First-principles data

TeI4 in I41/amd by PBE0 => calculated smallest direct band-gap energy E_g,dir 3.41 eV
orthorhombic LaGaO3 in Pnma by PBE0 => calculated smallest direct band-gap energy E_g,dir 6.29 eV; vs lab value: band gap 4.4 eV (orthorhombic perovskite)
Rb2CuCl4 (rubidium tetrachlorocuprate) in Cmce by BEEF-vdW => calculated smallest direct band-gap energy E_g,dir 1.11 eV
K3B6O10Cl in R3m by GGA-PBEsol => calculated smallest direct band-gap energy E_g,dir 5.36 eV
WOCl4 (tungsten oxytetrachloride) in I4 by r2SCAN+D4 => calculated smallest direct band-gap energy E_g,dir 2.31 eV
alpha-lithium nitride, r2SCAN-optimized structure by HSE06 with spin-orbit coupling => calculated smallest direct band-gap energy E_g,dir 2.22 eV
CdCs2Se8Sn3 in P2_12_12_1, structure from r2SCAN with the rVV10 vdW correction by B3LYP (remark: it relaxed far from the starting structure) => calculated smallest direct band-gap energy E_g,dir 2.30 eV; vs lab value: band gap 2.16 eV (orthorhombic)
KCN (potassium cyanide) in Pmmn by rev-vdW-DF2 => calculated smallest direct band-gap energy E_g,dir 5.33 eV
CdSb-type zinc monoantimonide by r2SCANh => calculated smallest direct band-gap energy E_g,dir 1.06 eV
rock-salt potassium fluoride, r2SCAN-optimized structure by QSGW with the vertex => calculated smallest direct band-gap energy E_g,dir 11.92 eV; vs lab value: band gap 10.8 eV (rock salt, mostly low-temperature values)
fluorite-type barium fluoride by BLYP => calculated smallest direct band-gap energy E_g,dir 6.71 eV; vs lab value: smallest direct gap 11.0 eV (fluorite, single crystal, Γ15-Γ1 interband transition, above exciton peak, reflection spectra)
BaCuHo2O5 in Pnma by r²SCAN (remark: 4f levels left out) => calculated smallest direct band-gap energy E_g,dir 1.59 eV
rock-salt calcium selenide, structure from r2SCAN with the rVV10 vdW correction by G₀W₀@r2SCAN, plus r2SCAN's shift by spin-orbit coupling => calculated smallest direct band-gap energy E_g,dir 4.91 eV; vs lab value: smallest direct gap 4.9 eV
zircon-type LuVO4 in I41/amd, on the r2SCAN structure by PBE0 => calculated smallest direct band-gap energy E_g,dir 5.24 eV; vs lab value: band gap 3.8 eV (single crystal)
alpha-Bi2O3 in P21/c, on the r2SCAN structure by PBE0 => calculated smallest direct band-gap energy E_g,dir 4.28 eV; vs lab value: Bi2O3 (β, tetragonal, P-421c): band gap 2.58 eV
Mo3O8Zn2 in P6_3mc, r2SCAN+U relaxed structure by DD-r2SCANH with spin-orbit coupling => calculated smallest direct band-gap energy E_g,dir 3.15 eV; vs lab value: smallest direct gap 1.9 eV (single crystal, photoelectrochemical photocurrent spectrum)
LiZnP (lithium zinc phosphide) in F-43m, r2SCAN-optimized structure by evGW0 => calculated smallest direct band-gap energy E_g,dir 2.75 eV
GdFeO3 (gadolinium orthoferrite) in Pnma by HSE06+D3 => calculated smallest direct band-gap energy E_g,dir 3.63 eV; vs lab value: band gap 2.18 eV (powder, UV-vis diffuse reflectance)
alpha-molybdenum trioxide in Pnma, structure from r2SCAN with the rVV10 vdW correction by r2SCANh => calculated smallest direct band-gap energy E_g,dir 4.00 eV; vs lab value: MoO3 (orthorhombic alpha-MoO3, Pnma): smallest direct gap 3.2 eV (nanostructure, diffuse reflectance spectroscopy)
Cs2MgGe3Se8 in P212121 by revTPSS => calculated smallest direct band-gap energy E_g,dir 1.84 eV; vs lab value: band gap 2.04 eV (orthorhombic)
CsSe3YZn in Cmcm, structure from r2SCAN with the rVV10 vdW correction by QSGW with the vertex => calculated smallest direct band-gap energy E_g,dir 4.11 eV; vs lab value: band gap 2.41 eV ((010) face, optical)
Na2Ta4O11 in R-3c by GGA-PBE => calculated smallest direct band-gap energy E_g,dir 3.62 eV; vs lab value: smallest direct gap 4.5 eV (powder, UV-vis diffuse reflectance)
orthorhombic holmium cobaltite by r2SCAN+rVV10 (remark: 4f levels left out) => calculated smallest direct band-gap energy E_g,dir 1.06 eV
Cu2O2Pb in C2/c, r2SCAN-optimized structure by HSE => calculated smallest direct band-gap energy E_g,dir 1.72 eV; vs lab value: band gap 1.7 eV (powder, optical measurement)